Mn₂CaSb₂ in I4₁md was studied in HSE06, where its V/N equals 27.2 Å^3/atom.
Within r2SCANh, Sn₅Ca₆Si₇O₃₀ in P-1 is found to have a computed Eg^SOC of 5.07 eV, a volumetric mass density of 4.44 g cm⁻³ and an energy above the convex hull of competing phases of 16 meV/atom.
Within r2SCAN+U+rVV10, ZrMnBr₆ in R-3 is found to have a V/N of 28.3 Å^3/atom.
OsSc₄Cl₄ in C2/c was studied in r²SCAN, where its volumetric mass density equals 4.30 g cm⁻³, its energy above the convex hull of competing phases equals -82 meV/atom and its cohesive energy Ec equals 4.97 eV atom⁻¹.
Within r²SCAN, chalcopyrite copper iron disulfide is found to have a maximum on-site magnetic moment of 3.36 μ_B, a net magnetization of 0.00 T and an energy by which FM order is favored over the best competing order of -391.6 meV per magnetic atom. Experiment gives CuFeS2 (I-42d) an ordered moment of 3.9 μB (chalcopyrite, for Fe).
Within r2SCAN+U, Ca5Fe3O8 in F222 is found to have a computed smallest valence-to-conduction band separation at the same k-point of 2.79 eV.
Ni2In-type CaH2 in P63/mmc was studied in r²SCAN, where its net magnetic moment μ equals 0.00 μB per atom.
LiAlH4 in C2221 was studied in r²SCAN, where its shear modulus equals 3.6 GPa and its elastic modulus equals 9 GPa.
Within HSE06, ZrBaRaPoO₆ in R3 is found to have a net magnetic moment μ of 0.00 μB per atom.
Li7O2N in R3m was studied in HSE06, where its heat of formation equals -1.16 eV atom⁻¹.
NaBaVO₄ (sodium barium orthovanadate) in P3m1 was studied in r2SCAN+U, where its volumetric mass density equals 4.26 g cm⁻³ and its energy above the convex hull of competing phases equals 21 meV/atom.
Within r2SCAN+rVV10, Pm₄CaS₄ in P3m1 is found to have a heat of formation of -2.08 eV atom⁻¹.
Within r2SCAN+rVV10, FeCaSbI₇ in P-1 is found to have a V/N of 38.7 Å^3/atom.
Rb₂VO₆As in C2 was studied in r²SCAN, where its heat of formation equals -2.10 eV atom⁻¹.
Within PBE, Si₇Sb in I-42m is found to have a shear modulus of 27 GPa and an elastic modulus of 73 GPa.
Within r2SCAN+rVV10, MnGeN2 in Pna21 is found to have a computed energy gap of 1.61 eV. Experimentally, it has a band gap of 2.5 eV (powder, diffuse reflectance).